1. inverse weberite ZnFeF$_5$·2H$_2$O: r2SCAN+U volume 10.0 Å³/atom; vs measured: ZnFeH4O2F5 (Imm2): volume 10.05 Å³/atom (diffraction)
2. K$_8$As$_2$Po [Immm]: r2SCAN+rVV10 E$_{form}$ -0.63 eV per atom
3. Mg$_2$In [Immm]: r²SCAN Drude plasma frequency 7.66 eV, rms electron group velocity at E$_F$ 12.8 ×10⁵ m/s, electrical resistivity times electron MFP 11.5 ×10⁻¹⁶ Ω m², minimum plasma energy ħω_p 7.54 eV, maximum plasma energy ħω_p 7.77 eV, ρλ product along the best axis 11.1 ×10⁻¹⁶ Ω m²
4. Zr$_2$MnGa$_2$ [P4/mbm]: r²SCAN avg. Bader vol. (Zr) 16.2 Å^3, avg. Bader vol. (Mn) 17.6 Å^3, avg. Bader vol. (Ga) 21.0 Å^3
5. Cs3Tl2PuO6 [C2/m]: HSE06 calculated bandgap 2.97 eV
6. SrLaMgTaO$_6$ [Pc]: r²SCAN average partial charge on strontium by Bader partitioning 1.62 e, average partial charge on lanthanum by Bader partitioning 2.16 e, average partial charge on magnesium by Bader partitioning 1.76 e, average partial charge on tantalum by Bader partitioning 2.96 e, average partial charge on oxygen by Bader partitioning -1.42 e
7. EuBi$_3$O$_4$Cl$_4$ [Pmm2]: HSE06 calculated E$_g$^dir 2.03 eV
8. C12H11Cl2HgNO3 [P-1]: r2SCAN+rVV10 per-atom electron population of the occupied N(2p) states 3.6, DOS-weighted average of E − E$_{VBM}$ over occupied N 2p states -4.33 eV, per-atom electron population of the occupied H(1s) states 0.7, DOS-weighted average of E − E$_{VBM}$ over occupied H 1s states -5.73 eV, per-atom electron population of the occupied Hg(5d) states 9.9, DOS-weighted average of E − E$_{VBM}$ over occupied Hg 5d states -5.71 eV
9. La$_2$Au$_3$Zn$_4$Sn [P$\bar{4}$m2]: r²SCAN E$_{form}$ -0.59 eV per atom
10. Hf5MnRh4 [P4/mmm]: r²SCAN E$_{form}$ -0.74 eV per atom
11. C$_8$H$_7$IO$_2$Ru [P$\bar{1}$]: HSE06 calculated bandgap 3.44 eV
12. CoNi$_2$Be$_3$ [Cmmm]: r²SCAN interband contribution to ε$_2$ at 0.5 eV 26, interband contribution to ε$_2$ at 0.75 eV 28, interband contribution to ε$_2$ at 1 eV 31, interband contribution to ε$_2$ at 1.25 eV 30, interband contribution to ε$_2$ at 1.5 eV 26, interband contribution to ε$_2$ at 2 eV 21
13. RaMnS$_3$ [P6$_3$/mmc]: HSE06 calculated bandgap 0.78 eV
14. NdYCrN$_4$ [P2$_1$/m]: HSE06 (remark: 4f levels left out) calculated bandgap 2.29 eV
15. CuTeSCl [P2$_1$/c]: r2SCAN+rVV10 Cl quadrupolar coupling constant C$_Q$ (absolute value) 13.2 MHz, max. NQR freq. (Cl) 7.24 MHz
16. HgCd$_2$SeS$_2$ [Cmc2$_1$]: GW (G0W0 from r2SCAN) calculated bandgap 1.50 eV